First-principles data

When indium(II) sulfide (Pnnm, orthorhombic) is calculated with HSE06, the theoretical energy gap is 2.5 eV. Measurements on it find a band gap of 1.9 eV (single crystal, 300 K, optical measurements).

We ran r2SCAN+rVV10 on Ga4GeSb2Te (I-42m) and found that its magnetic moment per atom is 0.0 μB/atom.

When Ba₂MgTe₃ (Pnma, orthorhombic) is calculated with r2SCAN, the magnetic moment per atom is 0.0 μB/atom.

We ran r2SCAN+U on Ni₃₁MnO₃₂ (Pmmm, orthorhombic) and found that its ΔE_f is -1.3 eV per atom.

We ran r2SCAN on SrLaScHfO₆ (Pc, monoclinic) and found that its bulk elastic modulus is 167 GPa.

When BeSe (P63mc) is calculated with HSE06+D3, the theoretical energy gap is 4.0 eV. In experiments on BeSe (F-43m), the band gap is 4.0 eV.

When a (3 1 1)-oriented rock salt chromium(III) nitride surface is calculated with r2SCAN, the specific surface energy is 2.8 J/m^2.

We ran r2SCAN+rVV10 on the (010) surface of Cs7MgTe5F23 (P-1) (remark: from the mean of two faces 1.5 eV apart) and found that its depth of the valence band maximum below the vacuum level in semilocal DFT is 3.97 eV and its semilocal EA is 2.01 eV.

We ran r2SCAN on Heusler Ru₂VSi and found that its ΔE_f is -0.6 eV per atom.

We ran r2SCAN+rVV10 on a (0 1 1)-oriented Ba₃AlO₃NH₂ surface (Pnma, orthorhombic) (remark: about 0.5 eV less on a face of like energy) and found that its depth of the valence band maximum below the vacuum level in semilocal DFT is 3.17 eV and its semilocal EA is -0.50 eV.

When a (1 0 3)-oriented Magnéli phase Ti₇O₁₃ surface is calculated with r2SCAN+U, the E_ads(H₂O) on a metal or metalloid ion is -1.62 eV, the E_ads(CO) on a metal or metalloid ion is -0.88 eV and the CO adsorption energy minus H₂O adsorption energy on a metal/metalloid cation is 0.73 eV.

When CaYO(BO₃) (Pnma, orthorhombic) is calculated with HSE06, the theoretical energy gap is 6.1 eV.

We ran r2SCAN+rVV10 on LaI₂Br (Cmcm, orthorhombic) and found that its average volume per atom is 46 Å^3/atom.

When Cu₄Al (P2₁3, cubic) is calculated with r2SCAN, the ΔE_f is -0.1 eV per atom.

We ran r2SCAN on Ba₃(O₂)₄ (Pmmm, orthorhombic) and found that its magnetic moment per atom is 0.0 μB/atom.

We ran r2SCAN on a (1 0 1)-oriented ReAlSi surface (P4/nmm, tetragonal) and found that its specific surface energy is 2.7 J/m^2.